Computed values

Crystal & Symmetry & Theory & Remark & Cell volume per atom [Å3/atom] & experiment \\
\hline
monoclinic Ta$_{2}$O$_{5}$ & #12 & GGA-PBEsol & doubtful: two programs disagree under PBEsol & 17.9 & Ta2O5 (Pmmm): volume = 12.73 Å³/atom (diffraction) \\
tetragonal SnCoRh$_{2}$ & #139 & PET-OMat-S (machine-learned potential) & - & 14.9 & - \\
hexagonal RuZr$_{6}$Se$_{2}$ & #189 & AM05 & - & 19.2 & - \\
tetragonal NpNa$_{4}$O$_{5}$ & #87 & MACE-MPA-0 (machine-learned potential) & - & 13.8 & volume = 13.10 Å³/atom (298 K, diffraction) \\